DFT (r2SCAN) run on HgZn4Te5 [Imm2] finished: hole eff. mass (directional harmonic avg.) = 0.222 m0
DFT (PBEsol) run on tetragonal Pd2CuSn [P4/mmm] finished: ρ_0λ within the basal plane = 13.44 10⁻¹⁶ Ω m², product of resistivity and electron mean free path along the c direction = 7.047 10⁻¹⁶ Ω m²
DFT (PBEsol) run on MnCo3Ni [Cm] (remark: doubtful: the run may have ended in a false, metastable or unconverged electronic or spin state) finished: Hill-averaged shear modulus G_H = 125.5 GPa, Hill Young's modulus E_H = 320.6 GPa, frequency of the highest optical mode at Γ in the computed cell = 294.7 cm^-1
PET-MAD-S 1.6 (machine-learned potential) run on tetragonal Zr4Ta3TiGe4 [I-42m] finished: E_form = -0.73 eV atom⁻¹
hybrid DFT (HSE06) run on wurtzite boron monophosphide [P63mc], ε_[0001] = -1.2%, uniaxial finished: computed band gap = 1.84 eV [measured: unstrained BP (adamantine, F-43m): band gap 2.0 eV (300 K)]
DFT (PBEsol) run on rhombohedral ordered Sc0.5In0.5N [R-3m], external pressure of 15 GPa finished: average volume per atom = 11.1 Å3/atom
DFT-LDA run on orthorhombic CaInCl3 [Cmcm] finished: E_form = -1.94 eV atom⁻¹
DFT (r2SCAN) run on orthorhombic ordered In0.25Al0.75N [Amm2], ε_[100] = -1.6%, uniaxial finished: a = 3.141 angstrom, unit-cell parameter b = 6.411 angstrom, cell length c = 9.161 angstrom, calculated density = 4.533 g/cm^3, mean NN distance = 1.912 angstrom, shortest Al nearest-neighbour distance = 1.850 angstrom
DFT-LDA run on trigonal silicon(IV) sulfide (SiS2) [P3221], external pressure of 1.5 GPa finished: static relative permittivity = 9.9
TM run on monoclinic CsKPdI2Cl2 [P2/m] (remark: doubtful: the cell and its end members may not have kept one structure) finished: energy relative to the composition-weighted average of CsKPdCl4 and CsKPdI4 in their Pmmm forms = -4.706 meV per atom
rVV10 run on monoclinic vanadium(III) oxide chloride (VOCl) [C2/m] finished: average nearest-neighbor distance at the 3-coordinate O site = 1.941 angstrom
rSCAN run on tetragonal ordered Cs0.5K0.5NaTe [P4mm] finished: hole eff. mass (directional harmonic avg.) = 1.026 m0
rev-vdW-DF2 run on trigonal NiCuSb2 [P-3m1] finished: average volume per atom = 19.2 Å3/atom [measured: volume 18.26 Å³/atom (diffraction)]
hybrid DFT (HSE06) run on rhombohedral LiScPb2O6 [R3], ε_[11-20] = +0.8%, uniaxial finished: computed band gap = 2.25 eV
PET-MAD-S 1.6+D3(BJ) (machine-learned potential) run on monoclinic calcium chloride iodide (CaICl) [C2/m] finished: Hill-averaged shear modulus G_H = 8.34 GPa, Hill Young's modulus E_H = 21.33 GPa, frequency of the highest optical mode at Γ in the computed cell = 263.5 cm^-1, energy relative to the composition-weighted average of CaI2 and CaCl2 in their R-3m forms = 4.742 meV per atom, Poisson's ratio from the Hill-averaged bulk and shear moduli = 0.278
DFT (PBEsol) run on orthorhombic ordered Sc0.25Ga0.25Al0.5N [Cmmm] finished: static relative permittivity = 34.2
DFT-LDA run on trigonal MgAgCl3 [P-31m], -1.2% isotropic strain within the (11-20) plane finished: average volume per atom = 20.4 Å3/atom
DFT (r2SCAN) run on NbWSi [Pnma], on the lattice of HfWSi finished: lowest zone-center optical phonon frequency (negative if imaginary) = 87.00 cm^-1
DFT (r2SCAN) run on Na2SrPbBr6 [R3] (remark: without LO-TO splitting) finished: highest optical phonon frequency at Γ = 155 cm^-1
SevenNet-l3i5 (machine-learned potential) run on trigonal GaSb3As4 [P-3m1] finished: lowest zone-center optical phonon frequency (negative if imaginary) = -97.95 cm^-1
DFT-LDA run on cubic W3Cu [Pm-3n] finished: average volume per atom = 14.3 Å3/atom
DFT (r2SCAN) run on monoclinic In3GaP3Bi [Cm] finished: lowest zone-center optical phonon frequency (negative if imaginary) = 24.97 cm^-1
DFT (r2SCAN) run on Y3Ru2Ni [P4/mmm], -1% biaxial strain in the (110) plane (remark: doubtful) finished: DOS within ~0.2 eV of E_F = 0.406 states/eV per atom
DFT (PBEsol) run on rhombohedral MnCuF6 [R-3], at the lattice parameters of MnAgF6 finished: DOS within ~0.2 eV of E_F = 0.458 states/eV per atom, electron spin polarization in an energy window around E_F = -99.27 %, maximum spin magnetic moment on a single atom = 2.507 Bohr magnetons
MACE-MPA-0 (machine-learned potential) run on InB3P2Sb2 [C2] finished: θ_D from elastic constants = 291.1 K
hybrid DFT (HSE06) run on tetragonal LaCu2BiO2Se2 [P4mm] finished: computed minimum direct energy gap = 1.066 eV
vdW-DF2 run on Ru7Pt [P-6m2] finished: DOS within ~0.2 eV of E_F = 1.038 states/eV per atom
PET-OMAD-S (machine-learned potential) run on tetragonal ordered Mg0.5Hg0.5GeAs2 [I-4], ε_[001] = +2.4%, uniaxial finished: average volume per atom = 25.0 Å3/atom
hybrid DFT (HSE06) run on Co3Si [P63/mmc], -1.2% uniaxial strain along [0001] finished: computed band gap = 0.00 eV [measured: unstrained Co3Si (phase not stated): band gap 0 eV (metallic, no gap)]
MVS run on orthorhombic TlInS [Cmcm], -0.8% isotropic strain within the (001) plane finished: DOS within ~0.2 eV of E_F = 0.161 states/eV per atom
DFT (r2SCAN) run on rhombohedral MgSnCl6 [R-3] finished: computed band gap = 2.86 eV
r2SCAN+D3(BJ) run on monoclinic InSbS4 [P2/m], ε_[010] = -1.5%, uniaxial finished: lowest zone-center optical phonon frequency (negative if imaginary) = 73.09 cm^-1